r2SCAN run on CaGaGeH in P3m1, #156 finished: unit-cell edge length a = 4.114 Å, unit-cell edge length c = 4.774 Å; vs measured: a = 4.151, c = 4.8 Å (diffraction)